Calculated properties

N$_3$Sc$_2$V (C2/m) | r2SCAN | magnetic moment per atom: 0.00 Bohr magnetons per atom
Cs2BiCu3F11 (Cm) | HSE06 | maximum magnetic moment on an individual atom: 0.83 μ_B | μ$_{0M}$: 0.00 T | FM stabilisation energy against the most favourable competing order: -22 meV per magnetic atom
C$_{27}$CoHf$_{20}$Zr$_6$ (Fm$\bar{3}$m) | r2SCAN | density ρ: 11.08 g cm⁻³ | signed distance to the hull of all other phases (positive above): 68 meV atom⁻¹ | cohesive energy E$_c$: 7.84 eV atom⁻¹ | DOS at the Fermi level: 0.14 per eV per atom
CrO$_3$PtZn (Cm) | r2SCAN+U | density ρ: 8.80 g cm⁻³ | signed distance to the hull of all other phases (positive above): 109 meV atom⁻¹ | DOS at the Fermi level: 0.35 per eV per atom
Fe$_4$Mg$_3$MnMo$_4$O$_{16}$ (P2) | r2SCAN+U | calculated smallest valence-to-conduction band separation at the same k-point: 1.56 eV
CuMgMo2N3 (P1) | r2SCAN | maximum magnetic moment on an individual atom: 1.20 μ_B | μ$_{0M}$: 0.00 T | abs(P(E$_F$)): 0.00 %
Mg$_2$O$_4$Ta (C222$_1$) | r2SCAN | heat of formation: -2.90 eV atom⁻¹
CuIn2AsSe2 (I-4m2, tetragonal) | HSE06 with spin-orbit coupling | calculated band gap: 0.39 eV
Ga$_3$Si$_4$Sr$_2$ (C2/m) | r2SCAN | density ρ: 4.04 g cm⁻³ | signed distance to the hull of all other phases (positive above): 82 meV atom⁻¹ | cohesive energy E$_c$: 3.74 eV atom⁻¹ | DOS at the Fermi level: 0.16 per eV per atom
La$_2$O$_3$ (R$\bar{3}$c) | HSE06 | calculated smallest valence-to-conduction band separation at the same k-point: 5.48 eV | calculated band gap in the presence of spin-orbit coupling: 5.15 eV [experimental value: La2O3 (C-form, Ia-3): optical gap = 5.6 eV (film, onset of strong absorption, UV absorption edge); La2O3 (P-3m1): band gap = 5.4 eV (single crystal, optical absorption edge)]
Sn$_2$W$_3$ (Cmcm), no spin | r2SCAN | calculated band gap: 0.00 eV
CsK2NaGe2Si2 (Pnma) | HSE06 | calculated band gap: 1.92 eV
Ag$_2$AlBO$_4$ (P2$_1$/c) | r2SCAN | cell volume per atom: 12.9 Å³ per atom
AsBO$_3$Se (P1) | r2SCAN+rVV10 | cell volume per atom: 15.9 Å³ per atom
LiS$_6$TaY$_2$ (Pnma), no spin | r2SCAN+rVV10 | density ρ: 4.33 g cm⁻³ | cohesive energy E$_c$: 5.50 eV atom⁻¹
BaCu$_2$S$_2$ (P$\bar{3}$m1) | r2SCAN+rVV10 | bulk modulus B: 74 GPa
SrTcO3 (Pnma), (121) surface | r2SCAN | specific surface energy: 1.48 J m⁻²
GaMoTi$_2$ (Fm$\bar{3}$m) | r2SCAN | density ρ: 6.97 g cm⁻³ | signed distance to the hull of all other phases (positive above): 44 meV atom⁻¹ | cohesive energy E$_c$: 4.84 eV atom⁻¹ | DOS at the Fermi level: 0.65 per eV per atom
Co$_6$ScTi (Fm$\bar{3}$m), double counting: fixed, bands: r2scan, kelvin: 600 | r2SCAN+DMFT at 600 K with a fixed double counting | magnetic-ion contribution to the states at the poorer edge of the DMFT gap (0 if there is no gap or a wide band sets it): 0.00 %
MoO$_7$WZr (P1) | r2SCAN+rVV10 | maximum magnetic moment on an individual atom: 0.46 μ_B | μ$_{0M}$: 0.01 T | abs(P(E$_F$)): 9 %
RuTa (P2/m) | r2SCAN | density ρ: 14.83 g cm⁻³ | signed distance to the hull of all other phases (positive above): -33 meV atom⁻¹ | cohesive energy E$_c$: 7.55 eV atom⁻¹ | DOS at the Fermi level: 0.25 per eV per atom [experimental value: RuTa (L1_0, P4/mmm): density = 14.83 g/cm³]
Ni2Pd3Ag (P4/mmm) | r2SCAN (remark: the magnetic order is undecided) | magnetic moment per atom: 0.00 Bohr magnetons per atom
AgAuCuNaS$_2$ (Fddd) | r2SCAN | density ρ: 6.39 g cm⁻³ | signed distance to the hull of all other phases (positive above): 23 meV atom⁻¹ | cohesive energy E$_c$: 3.35 eV atom⁻¹
O$_3$SnTl (R$\bar{3}$) | r2SCAN+rVV10 | cell volume per atom: 14.7 Å³ per atom
O$_6$Pb$_2$TiZr (I4mm) | HSE06 | calculated band gap: 3.40 eV
Y2FeMoO6 (P2_1/c, monoclinic) | r2SCAN+U | bulk modulus B: 174 GPa
CsRbKAuPb3Sn (P21/m) | r2SCAN+rVV10 | cell volume per atom: 39.0 Å³ per atom
γ-Fe$_2$O$_4$Si | r2SCAN+U | degree of spin polarisation of a current flowing in the best direction: 0.00 % | largest altermagnetic band splitting: 0.00 eV | mean altermagnetic spin-splitting energy ⟨ΔE⟩: 0.000 eV | energy of the lowest non-altermagnetic order relative to the lowest altermagnetic order: -4.7 meV per magnetic atom
GeTa2Te6 (P1) | r2SCAN+rVV10 | magnetic moment per atom: 0.00 Bohr magnetons per atom
CaMnO$_6$Tc$_2$ (P4$_2$/nmc) | r2SCAN+U | bulk modulus B: 204 GPa
BiCu$_3$F$_{11}$Rb$_2$ (Cm) | r2SCAN+U | maximum magnetic moment on an individual atom: 0.80 μ_B | μ$_{0M}$: 0.00 T | FM stabilisation energy against the most favourable competing order: -20.5 meV per magnetic atom
MnO$_5$V$_4$ (R$\bar{3}$m) | r2SCAN+U | bulk modulus B: 179 GPa